Simulation summary

Formula	Space group	Case	Method	Volume [Å³ per atom]	lab value
cubic Ga2IrLi	Fm-3m, cubic	-3% biaxial strain in the (001) plane	PBEsol	13.6	unstrained Ga2IrLi (Fm-3m): volume 13.53 Å³/atom (diffraction)